Calculations on the hafnium zirconium phosphide HfZrP (No. 62) with r²SCAN yield a volume of 18.4 A^3/atom. With r²SCAN+D4, we obtain for the silver mercury fluoride AgHg2F3 (No. 12) a shear modulus G of 11 GPa and a Young's modulus of elasticity of 31 GPa. Calculations on the cadmium iron iodide Cd2FeI6 (No. 162) with r²SCAN+rVV10 yield a shear modulus G of 9 GPa and a Young's modulus of elasticity of 24 GPa. Calculations on Sc8Se3S4 (No. 12) with r²SCAN+rVV10 yield a heat of formation of -1.86 eV atom⁻¹. With MS2, we obtain for Y3Zn7Ga4 (C2/m) a ρ of 6.84 g/cm^3 and a N(EF) of 0.28 per eV per atom. With HSE, we obtain for the cadmium beryllium sulfide CdBeS2 (No. 33) a calculated VBM–CBM gap of 3.64 eV. With r²SCAN+U, we obtain for the calcium bismuth chromium oxide CaBiCrO5 (No. 61) a bulk elastic modulus of 72 GPa. Calculations on Mg3TiO2(BO3)2 (No. 11) with r²SCAN yield a net magnetic moment μ of 0.00 Bohr magnetons per atom. With the study of adsorption in HSE06 (starting from r²SCAN's structures), we obtain for a (1 1 0)-oriented Y2Ge2O7 surface (No. 12) an adsorption energy E_ads of OH calculated with the HSE06 hybrid functional of 2.01 eV. Calculations on Sc2OsAl (P4/mmm) with r²SCAN yield a slope of wavenumber versus pressure for the highest mode at the Brillouin zone centre of 2.27 cm⁻¹ per GPa, a Grüneisen constant of the highest-wavenumber vibration at the Brillouin zone centre of 0.81, a pressure slope dν/dP of the highest-wavenumber Raman band of 2.27 cm⁻¹ per GPa, a smallest zone-centre mode Grüneisen parameter γi (ω > 50 cm⁻¹) of 0.81, a bulk modulus from hydrostatic compression of 115 GPa and a highest Γ-point phonon frequency without LO–TO splitting of 320 1/cm. With r²SCAN+rVV10, we obtain for the mercury cadmium aluminum telluride Hg8Cd24AlTe32 (No. 8) (spin polarization neglected) a volume of 34.5 A^3/atom. With G₀W₀@r²SCAN (with r²SCAN's spin-orbit coupling added), we obtain for ZnSnSbP (Cc) a calculated spin-orbit-corrected G0W0 minimum direct gap of 0.83 eV and a calculated minimum direct gap minus fundamental gap from G0W0 with spin-orbit coupling of 0.00 eV. With r²SCAN, we obtain for fergusonite YNbO4 (No. 15) a ρ of 5.52 g/cm^3, a ΔE vs. competing phases of -111 meV per atom and a cohesive energy (E_coh) of 7.10 eV atom⁻¹. When YNbO4 (C2/c) is measured, the density is 5.57 g/cm³ (β-fergusonite, calculated from cell). Calculations on intermetallic Ca3Au4 (No. 148) with r²SCAN yield a bulk elastic modulus of 58 GPa. Calculations on MgAu2Ga (P63/mmc) with r²SCAN+rVV10 yield a ρ of 11.35 g/cm^3, a ΔE vs. competing phases of -20 meV per atom, a cohesive energy (E_coh) of 3.54 eV atom⁻¹ and a N(EF) of 0.21 per eV per atom. With r²SCAN, we obtain for the (101) surface of Sr2IrO5 (Pnma) a surface energy γ of 0.70 J/m^2. Calculations on the rubidium aluminum germanide RbAl2Ge2 (No. 164) with r²SCAN yield a net magnetic moment μ of 0.00 Bohr magnetons per atom. With r²SCAN, we obtain for Li8YMg48Sc7O64 (I4/mmm) a ρ of 3.64 g/cm^3, a ΔE vs. competing phases of 29 meV per atom and a cohesive energy (E_coh) of 5.43 eV atom⁻¹. Calculations on a (1 0 -1)-oriented Si24Se47S surface (No. 1) with r²SCAN+rVV10 yield a surface energy γ of 0.12 J/m^2. With r²SCANh, we obtain for the beryllium zinc tin arsenide Be7ZnSn8As16 (No. 82) a ρ of 5.26 g/cm^3 and a ΔE vs. competing phases of 4 meV per atom. Calculations on Tl4SnTe3 (I4/mcm) with r²SCAN+rVV10 yield a volume of 31.7 A^3/atom. Measurements on it find a volume of 31.84 Å³/atom (diffraction). With r²SCAN+rVV10, we obtain for intermetallic Au8Sn3 (No. 12) a volume of 19.8 A^3/atom. Calculations on a dilute Hf impurity in tantalum aluminum carbide Ta4AlC3 (No. 194) with r²SCAN yield an E_sol(Hf) of -2.08 eV, a Hf dissolution enthalpy under solute-saturated conditions of -0.10 eV and a relaxation volume of the Hf solute of 1.4 Å^3. Calculations on a (0001)-oriented intermetallic Hf3Al surface (No. 194) with r²SCAN yield a surface energy γ of 1.98 J/m^2.